First-principles data

KSnAs in P6_3mc, No. 186 by DFT-PBEsol → computed minimum direct band gap 0.457 eV
hexagonal Na3P in P6_3/mmc, No. 194, -2% (0001) biaxial strain by PBEsol+D3(BJ) → computed minimum direct band gap 0.679 eV
D022 TiAl3 in I4/mmm, +0.75% biaxial strain in the (001) plane by DFT (LDA) → electronic density of states near the Fermi level (within about 0.2 eV) 0.446 states/eV per atom, average Fermi velocity 4.472 10⁵ m/s, energy difference ΔE with respect to the unstrained lattice 1.532 meV atom⁻¹, mean biaxial stress (tension positive) 2.072 GPa
InCuS2 in P3m1, No. 156 by PBE0 → computed band gap 1.95 eV [experiment: InCuS2 (I-42d): band gap 1.5 eV (optical absorption and thermoreflectance)]